Calculated properties

## InGaO3 in R32, +4.5% shear strain between [0001] and [1-100]
r2SCAN+D4 results
computed band gap: 2.03 eV
experiment: unstrained InGaO3 (β-Ga2O3 type, C2/m): band gap = 3.3 eV (approximate)

## hexagonal NdPt<sub>5</sub> in P6/mmm
revPBE results
total magnetic moment per atom: 0.52 Bohr magnetons per atom

## Pd2GeSi in Pmc21, +2% uniaxial strain along [001], other dimensions held
PBEsol results
average distance from each atom to its closest neighbor: 2.466 angstrom
distance from palladium to the closest atom in its first coordination shell: 2.433 angstrom
maximum distance from Pd to its first-shell neighbors: 2.973 angstrom

## platinum ditelluride, 2D form
HSEsol results
EA: 4.02 eV

## fluorite-type Al<sub>2</sub>Cu in Fm-3m
PET-OMat-S (machine-learned potential) results
Voigt–Reuss–Hill shear modulus: 42.31 GPa
Hill-averaged Young's modulus: 110.5 GPa
C<sub>11</sub>: 144.2 GPa
C<sub>12</sub>: 70.58 GPa
C<sub>44</sub>: 46.44 GPa
Poisson's ratio (Voigt–Reuss–Hill average): 0.306
experiment: Al2Cu (I4/mcm): shear modulus = 41.4 GPa (4.2 K, ultrasonic pulse-echo), Poisson's ratio = 0.34; Al2Cu (theta phase, I4/mcm): Young's modulus = 109.9 GPa (4.2 K, pulse-echo-overlap ultrasound)

## trigonal Mo<sub>3</sub>NiTi<sub>2</sub> in P3m1, 10 GPa
revPBE results
electronic density of states near the Fermi level (within about 0.2 eV): 1.096 states/eV per atom

## tetragonal CuO<sub>2</sub>Pb in P4mm
r2SCAN+rVV10 results
average v<sub>F</sub>: 5.566 10⁵ m/s

## L12 CuNi<sub>3</sub>
MACE-MPA-0 (machine-learned potential) results
remark: without LO-TO splitting
highest optical phonon frequency at Γ: 262 1/cm

## hexagonal C<sub>2</sub>NbSi in P6<sub>3</sub>mc
PBEsol results
C<sub>33</sub>: 395.6 GPa
C<sub>44</sub>: 42.17 GPa

## trigonal CCrTaW in P-3m1, under uniaxial strain of +2.4% in the [0001] direction, other dimensions fixed
optB88-vdW results
electronic density of states near the Fermi level (within about 0.2 eV): 0.901 states/eV per atom
E<sub>strain</sub>: 9.584 meV/atom
tension-positive uniaxial stress: 9.197 GPa

## SnSi2 in I4/mmm
PBEsol results
electronic density of states near the Fermi level (within about 0.2 eV): 0.456 states/eV per atom
ΔE (vs. Cm phase): 158.4 meV/atom

## HgMnSSe in Cm, +4.5% biaxial strain in the (001) plane, other dimensions held
LDA results
largest on-site spin moment: 4.067 Bohr magnetons